First-principles data

When MgCdZn₂Te₄ (#156) is calculated with AM05 (remark: doubtful: it includes the strain energy of another functional's geometry), the formation energy from the elements is -0.49 eV/atom.
When V₂PBr (#38) (external pressure of 10 GPa) is calculated with LDA, the density of states within about 0.4 eV of the Fermi energy is 1.050 states/eV per atom and the highest spin moment of any atom is 0.000 μB.
When Au3Mg2 (P-3m1) is calculated with SevenNet-0 (machine-learned potential), the lowest Γ-point phonon frequency excluding acoustic modes (imaginary reported as negative) is 43.63 cm^-1.
We ran PBEsol on HfNb2N3 (P4/mmm) and found that its V/N is 10.8 Å^3/atom.
When AlB3N2Sb2 (Cm) is calculated with PET-MAD-S 1.6 (machine-learned potential) (remark: without LO-TO splitting), the ω_max(Γ) is 1234 cm^-1.
When cubic barium titanate (#221) (+4.5% [001] uniaxial strain, lateral dimensions fixed) is calculated with PET-MAD-S 1.6 (machine-learned potential), the E_strain is 20.99 meV per atom and the axial stress under uniaxial loading (tensile positive) is 10.91 GPa.
When Ti₁₂In₂SnSi (#187) is calculated with r2SCAN, the density of states within about 0.4 eV of the Fermi energy is 0.992 states/eV per atom.
We ran PBE on MnFe₂Ni₂ (#107) and found that its calculated E_gap is 0.00 eV.
We ran PBE on yttrium niobate (YNbO₄) (#109) and found that its V/N is 13.4 Å^3/atom. As measured, YNbO4 (C2/c) has a volume of 12.36 Å³/atom (diffraction).
We ran PBE on body-centered cubic rubidium and found that its density of states within about 0.2 eV of the Fermi energy is 0.899 states/eV per atom, its Fermi-surface average of v_F is 7.391 10⁵ m/s and its ΔE (vs. I41/amd phase) is -57.17 meV per atom.
We ran WC on W₂MoSi₆ (#21) ([001] axis strained uniaxially by -1%) (remark: doubtful: it includes the strain energy of another functional's geometry) and found that its E_strain is 1.623 meV per atom.
We ran PBE0@PBE on CdZn3SSe3 (R3m) and found that its calculated direct band gap is 2.817 eV.
When B1 indium nitride is calculated with PW91, the V/N is 13.0 Å^3/atom. In the lab, InN (P63mc) shows a volume of 15.39 Å³/atom (diffraction).
When CoAg4 (P-1) is calculated with PBEsol, the magnetic moment is 0.00 Bohr magnetons per atom.
When CdHg₂S₃ (#8) (biaxially strained by -3% in the (100) plane) is calculated with PBEsol, the V/N is 24.5 Å^3/atom.
When InGa₂ScN₄ (#111) (+2% [100] uniaxial strain, lateral dimensions fixed) is calculated with PBE, the calculated direct band gap is 1.766 eV.